DFT results

According to HSE06, Al2AsSb (P-4m2) has a calculated band gap of 1.39 eV. At the HSE06@PBE level, rock-salt TlBr (Fm-3m) shows a calculated band gap of 2.95 eV. In experiments on TlBr (CsCl type, Pm-3m), the band gap is 2.68 eV (indirect). At the HSE06@PBE level, rutile MgF₂ (P4₂/mnm) ((001) in-plane biaxial strain of -1.6%) shows a calculated band gap of 9.22 eV. Experiment gives unstrained MgF2 (P42/mnm) an optical gap of 11.8 eV (single crystal, approximate one-photon absorption edge). According to SCAN, HfZrTi₂N₄ (Pmmm) ((010) in-plane biaxial strain of +1.6%) has a calculated band gap of 0.00 eV. According to r2SCANh, tetragonal PbTiO3 (P4mm) has a calculated band gap of 2.82 eV. According to HSE06, Pt2SSe2Te (P3m1) has a calculated band gap of 0.00 eV. At the WC level, TiGeO₄ (F4̄3m) shows a calculated band gap of 4.38 eV. According to HSE06, TiSi₂O₆ (C2) ((100) in-plane biaxial strain of +0.5%) has a calculated band gap of 6.02 eV. According to B3LYP, Ca₃Mn₂O₇ (Cmcm) ((001) in-plane biaxial strain of -3.6%) has a calculated band gap of 2.08 eV. Experiment gives unstrained Ca3Mn2O7 (Cmc21) a band gap of 1.29 eV (polycrystal, 295 K, diffuse reflectance). At the HSE06@PBE level, Si₃GeO₈ (Cmmm) shows a calculated band gap of 5.56 eV. At the LDA level, Ge4TeSe3 (R3m) (remark: doubtful: the gap is so narrow that the bands may be crossed or inverted) shows a calculated band gap of 0.12 eV. At the HSE06@PBE level, ZnCdTe₂ (R3m) shows a calculated band gap of 1.54 eV. At the r²SCAN level, Ga₂PAs (P3m1) shows a calculated band gap of 1.32 eV. In experiments on Ga2PAs (alloy, F-43m), the band gap is 2.0 eV (300 K). According to PBE, InAl₂Sb₃ (P3m1) has a calculated band gap of 0.44 eV. At the r²SCAN level, MoGeO₄ (Cmmm) (remark: doubtful: the gap is so narrow that the bands may be crossed or inverted) shows a calculated band gap of 0.10 eV. At the PBEsol level, cubic K₂SiF₆ (Fm3̄m) (uniaxial [111] strain of +3%, laterally clamped) shows a calculated band gap of 7.31 eV. Experiment gives unstrained K2SiF6 (Fm-3m) an optical gap of 9.6 eV (powder, 7.3 K, exciton peak in synchrotron VUV luminescence excitation spectrum). According to optB88-vdW, NbMoSe₂Te₂ (P6̄m2) ((0001) in-plane biaxial strain of +1%) has a calculated band gap of 0.00 eV. At the r2SCAN0 level, 2H-WSe₂ shows a calculated band gap of 2.11 eV. Experiment gives WSe2 (P63/mmc) a band gap of 1.2 eV (layer-type). At the HSE06 level, a two-dimensional (2D) nanosheet of SnBi₂Te₄ shows a calculated band gap of 1.10 eV. At the HSE06@PBE level, CdZnS₂ (P3m1) shows a calculated band gap of 2.43 eV. According to optB86b-vdW, a two-dimensional (2D) nanosheet of TiOCl has a calculated band gap of 0.00 eV. At the PBE level, CoFe (Cmmm) (at 2 GPa) shows a calculated band gap of 0.00 eV. When CoFe (phase not stated) at ambient pressure is measured, the band gap is 0 eV (metallic, no gap). At the PBE+D3+U level, TmMg (Pm3̄m) shows a calculated band gap of 0.00 eV. According to LAK, WSnS₄ (P6̄m2) (at the lattice parameters of WSnSe₄) (remark: doubtful: so small a gap may close between the k-points) has a calculated band gap of 0.02 eV. According to HSE06@PBE, Ge₅HfN₈ (I4̄) has a calculated band gap of 2.97 eV. According to HSEsol, La₂ScAlO₆ (R3̄) has a calculated band gap of 6.17 eV. At the HSEsol level, CdMg₄O₅ (I4̄m2) shows a calculated band gap of 3.26 eV. According to rSCAN, PbAl₂ZrO₆ (R32) (at the lattice parameters of BaAl₂ZrO₆) has a calculated band gap of 2.66 eV. According to HSE06@PBE, InGa₃Te₄ (P3m1) has a calculated band gap of 0.64 eV. At the GW (G0W0@PBE) level, GaAlAs₂ (P3m1) shows a calculated band gap of 1.55 eV. At the WC level, InScO3 (R3) shows a calculated band gap of 3.01 eV. At the HSE06 level, wurtzite CdO (P63mc) shows a calculated band gap of 1.12 eV. When CdO (phase not stated) is measured, the band gap is 0.84 eV (indirect).